Computed values

DFT (PBEsol) gives ordered LuSb0.5As0.5 (space group R-3m) a cell volume per atom of 24.4 Å³/atom.

DFT (PBEsol) gives Ti4SnSb (space group P-3m1) (2 + 2 superlattice) a cell volume per atom of 17.6 Å³/atom.

PET-OMat-S (machine-learned potential) predicts that Mn2HfAs2 (space group I4/mmm) has a cell volume per atom of 15.0 Å³/atom.

DFT (PBEsol) gives GaAu3Ca (space group I4mm) a cell volume per atom of 20.4 Å³/atom. Experimentally, GaAu3Ca (Pa-3) has a volume of 18.77 Å³/atom (273 K, diffraction).

DFT (PBEsol) gives Rh4CuAl3 (space group Pmmm) a cell volume per atom of 13.1 Å³/atom.

TPSS gives Ni2Nb (space group Immm) a cell volume per atom of 12.8 Å³/atom.

vdW-DF-cx predicts that alpha-PbO2-type tin dioxide has a cell volume per atom of 12.3 Å³/atom. Experiment gives SnO2 (P42/mnm) a volume of 11.91 Å³/atom (diffraction).

r2SCAN meta-GGA predicts that GaZnPd4Zr2 (space group P-3m1) (SL with (m, n) = (1, 1)) has a cell volume per atom of 17.0 Å³/atom.

r2SCAN meta-GGA predicts that cobalt monosilicide (CoSi) (space group Pnma) has a cell volume per atom of 11.3 Å³/atom.

r2SCAN meta-GGA predicts that ordered Sc2ZnSe0.5S0.5 (space group Amm2) (SL with (m, n) = (1, 1)) has a cell volume per atom of 19.3 Å³/atom.

PET-OMat-S (machine-learned potential) predicts that ordered Fe2Rb0.5K0.5Se2 (space group P4/nmm) (SL with (m, n) = (2, 2)) has a cell volume per atom of 21.6 Å³/atom.

PET-OMat-S (machine-learned potential) predicts that NiRh2W (space group I4/mmm) has a cell volume per atom of 13.7 Å³/atom.

r2SCAN meta-GGA gives Al2Pd2LaAg (space group P-3m1) a cell volume per atom of 19.5 Å³/atom.

MACE-MPA-0 (machine-learned potential) predicts that CrMn (space group P4/mmm) (SL with (m, n) = (3, 3)) has a cell volume per atom of 11.8 Å³/atom.

HSE12 gives Al2Ru (space group Pnma) a cell volume per atom of 13.7 Å³/atom.

DFT (PBEsol) gives gadolinium indate (GdInO3) (space group P-3m1) (SL with (m, n) = (2, 2)) a cell volume per atom of 13.0 Å³/atom. In experiments on GdInO3 (P63cm), the volume is 14.27 Å³/atom (273 K, diffraction).

r2SCAN meta-GGA gives ordered YSi1.5Ge1.5 (space group Amm2) (SL with (m, n) = (1, 1)) a cell volume per atom of 19.9 Å³/atom.

HSE06 hybrid DFT predicts that PtIn2 (space group Fm-3m) has a cell volume per atom of 21.9 Å³/atom. When PtIn2 (Fm-3m) is measured, the volume is 21.48 Å³/atom (diffraction).

SevenNet-l3i5 (machine-learned potential) gives α-silver gallium oxide a cell volume per atom of 12.6 Å³/atom. Experiment gives AgGaO2 (Pna21) a volume of 13.59 Å³/atom (293 K, diffraction).

PET-OMat-S (machine-learned potential) predicts that ordered Zn0.5Cd0.5SbP (space group Pm) (SL with (m, n) = (1, 1)) has a cell volume per atom of 22.9 Å³/atom.

EAM (force field) predicts that Ni2Cu (space group P-3m1) has a cell volume per atom of 11.2 Å³/atom.

r2SCAN meta-GGA predicts that Ru2SiGe (space group R-3m) (2 + 2 superlattice) has a cell volume per atom of 13.0 Å³/atom.

EAM (force field) gives TaTi (space group P-6m2) (1 + 1 superlattice) a cell volume per atom of 17.7 Å³/atom.

DFT (PBEsol) predicts that PdHf (space group P4/nmm) has a cell volume per atom of 17.7 Å³/atom.

DFT (PBEsol) gives Cd2MgCaSr2Sb2As2 (space group Cm) a cell volume per atom of 27.0 Å³/atom.

DFT (PBEsol) gives Ga2Zr6CN (space group Amm2) (SL with (m, n) = (2, 2)) a cell volume per atom of 17.0 Å³/atom.

r2SCAN meta-GGA gives NbAs2 (space group C2/m) a cell volume per atom of 18.2 Å³/atom. Experiment gives it a volume of 18.01 Å³/atom (295 K, diffraction).

r2SCAN meta-GGA predicts that Sc2VPO8 (space group P2/c) (2 + 2 superlattice) has a cell volume per atom of 11.1 Å³/atom.

SevenNet-0+D3(BJ) (machine-learned potential) predicts that silver gallium sulfide (AgGaS2) (space group P-4m2) has a cell volume per atom of 21.2 Å³/atom. Experimentally, AgGaS2 (I-42d) has a volume of 21.15 Å³/atom (diffraction).

MACE-MPA-0 (machine-learned potential) gives In2AuCuPd6 (space group P-1) (SL with (m, n) = (2, 2)) a cell volume per atom of 16.3 Å³/atom.

DFT-LDA gives 1T-GeS2 (space group P-3m1) a cell volume per atom of 18.6 Å³/atom. In experiments on GeS2 (I-42d), the volume is 22.88 Å³/atom (diffraction).

HSE12s predicts that ordered Ba0.5Sr0.5Pb2 (space group P21/m) (SL with (m, n) = (2, 2)) has a cell volume per atom of 36.5 Å³/atom.